Computed values

rock-salt TiC [Fm-3m]
functional: DFT-LDA
bulk modulus: 284 GPa
expt.: bulk modulus = 242 GPa (rock-salt)

scheelite SrWO4 [I41/a]
functional: DFT (r2SCAN)
hole mass (harmonic mean over directions): 2.509 m_e

ordered BaZr0.5Ti0.5O3 [Fm-3m], (001) plane strained biaxially by -2%
functional: DFT (PBEsol)
energy relative to the unstrained cell: 12.95 meV/atom
mean in-plane stress, positive in tension: -8.007 GPa

cobalt(II) bromide, sheet, fixed CoCl2 cell
functional: DFT-LDA
density of states within about 0.2 eV of the Fermi level: 1.913 states/eV per atom
spin polarisation near the Fermi level: -65.47 %
largest spin moment on one atom: 2.175 μB

willemite-II silicon nitride, -1.5% (111) biaxial strain, out-of-plane dimension fixed
functional: DFT (PBE)
lowest optical phonon at the zone centre (negative if imaginary): 273.9 cm⁻¹
mean electronic relative permittivity: 4.640
long-wavelength refractive index (mean over directions): 2.154
birefringence (extraordinary less ordinary index): 0.014
expt.: unstrained Si3N4 (amorphous): refractive index = 2.05; unstrained Si3N4 (phase not stated): electronic permittivity = 4

ZrHfSiO6 [P2], uniaxial strain ε = +1.5% along [010]
functional: DFT (PBEsol)
energy relative to the unstrained cell: 0.615 meV/atom
uniaxial stress, positive in tension: 0.678 GPa

rock-salt NbC [Fm-3m]
functional: DFT (PBE)
density of states within about 0.2 eV of the Fermi level: 0.372 states/eV per atom
mean Fermi velocity: 8.018 10⁵ m/s
shear modulus (Hill average): 202.0 GPa
Young's modulus (Hill average): 495.5 GPa
elastic constant C11: 663.7 GPa
elastic constant C12: 121.0 GPa
expt.: shear modulus = 188 GPa (B1, 300 K), Young's modulus = 580 GPa, C11 = 620 GPa (rock salt, single crystal), C12 = 200 GPa (rock salt, single crystal)

hexagonal WSi2 [P6422]
functional: DFT (PBE)
bulk modulus: 220 GPa
expt.: WSi2 (I4/mmm): bulk modulus = 222 GPa

Mg5In [P-62m], +2.4% (0001) biaxial strain, out-of-plane dimension fixed
functional: DFT (PBE)
mean distance to the nearest neighbour: 3.199 Å
shortest distance from In to its first shell of neighbours: 3.199 Å
longest distance from In to its first shell of neighbours: 3.285 Å

ordered In0.5Ga0.5S0.25Se0.75 [P3m1]
functional: PBE+D3(BJ)
bulk modulus: 30 GPa

Hf3Si3N8 [R-3m], fixed Ge3Si3N8 cell
functional: LAK
density of states within about 0.4 eV of the Fermi level: 0.016 states/eV per atom

Ta2Nb4C3 [P-3m1], +1.5% strain along [1-100], no Poisson relaxation
functional: DFT (PBE)
remark: doubtful
density of states within about 0.2 eV of the Fermi level: 0.340 states/eV per atom

ordered CaTe0.5Se0.5 [P4mm], P4mm ordering, 33% unlike pairs
functional: DFT (PBEsol)
volume: 28.4 Å³/atom

YNi3Ga2 [P6/mmm]
functional: DFT (PBE)
energy of formation: -0.55 eV/atom

Nb6SiC2N3 [Amm2], uniaxial strain ε = +1.6% along [001]
functional: rVV10
density of states within about 0.4 eV of the Fermi level: 0.517 states/eV per atom

SrSnCO [P3m1]
functional: rev-vdW-DF2
remark: doubtful: the gap is so narrow that the bands may be inverted
mean electron mass: 0.07 m_e

ordered Mg0.25Cd0.25Zn0.5O [P3m1], P = 16 GPa
functional: DFT-LDA
volume: 11.3 Å³/atom

Sb2SeTe2, sheet, uniaxial Δa/a_0 = +1.5% at fixed transverse dimensions, with a the shortest lattice vector
functional: WC
mean electron mass: 0.10 m_e

B2Al3As3Sb2 [R3m]
functional: DFT-LDA
remark: doubtful: it includes the strain energy of another functional's geometry
energy of formation: 0.03 eV/atom

ordered Hf0.5Ti0.5O2 [I-4m2]
functional: DFT-LDA
mean electronic relative permittivity: 5.390
long-wavelength refractive index (mean over directions): 2.322
birefringence (extraordinary less ordinary index): -0.144
expt.: Hf0.5Ti0.5O2 (orthorhombic, Pbcn): refractive index = 2.2 (film, at 550 nm, annealed, XPS Hf:Ti 0.38:0.62)

cubic tungsten trioxide
functional: DFT (PBE)
energy relative to the Im-3 structure: 0.44 meV/atom

4H-tin disulfide, (0001) plane strained biaxially by +0.8%
functional: hybrid DFT (HSE06)
calculated smallest direct gap: 2.256 eV
expt.: unstrained SnS2 (P-3m1): smallest direct gap = 2.88 eV (optical measurement)

PbMgO2 [P4/nmm]
functional: MACE-MPA-0 (machine-learned potential)
remark: doubtful: it relaxed to a cell whose proportions differ from the given one's by over 8%
elastic constant C44: 1.11 GPa
Poisson's ratio (Hill average): 0.227

LiH [Fm-3m], +3.6% shear strain between [110] and [001]
functional: DFT (PBEsol)
lowest optical phonon at the zone centre (negative if imaginary): 627.3 cm⁻¹
mean electronic relative permittivity: 4.720
long-wavelength refractive index (mean over directions): 2.172
expt.: unstrained LiH (Fm-3m): electronic permittivity = 3.61, refractive index = 1.9 (prism indices at 436-589 nm extrapolated to infinite wavelength)

Mg2SSe [F-43m]
functional: DFT-LDA
energy of formation: -1.39 eV/atom

Ru3Ir2Co [P-3m1], uniaxial strain ε = +0.75% along [0001]
functional: DFT (PBEsol)
lattice constant a: 2.657 Å
lattice constant c: 13.00 Å
density: 15.60 g/cm³
mean distance to the nearest neighbour: 2.613 Å
shortest distance from Co to its first shell of neighbours: 2.569 Å
longest distance from Co to its first shell of neighbours: 2.657 Å

ScGaTa2O8 [Imm2], at 5 GPa
functional: PET-OMat-S (machine-learned potential)
volume: 11.4 Å³/atom

cuprite-type silver oxide [Pn-3m]
functional: rev-vdW-DF2
volume: 17.9 Å³/atom
expt.: volume = 17.50 Å³/atom (diffraction)

Zr2CrSi6 [C222], -2.4% biaxial strain in the (100) plane
functional: MACE-MPA-0 (machine-learned potential)
energy relative to the unstrained cell: 19.35 meV/atom
mean in-plane stress, positive in tension: -9.141 GPa

Y2Sc2InN5 [I4mm], (001) plane strained biaxially by +1%
functional: DFT (PBEsol)
volume: 13.0 Å³/atom

ordered In0.75Ga0.25 [Cmmm]
functional: DFT-LDA
remark: without LO-TO splitting
top optical phonon: 127 cm-1

L12 Fe3Ge, -1.5% strain along [110], no Poisson relaxation
functional: DFT (PBE)
net moment: 1.56 μB/atom
expt.: unstrained Fe3Ge (cubic, Pm-3m): saturation moment per atom = 1.65 μB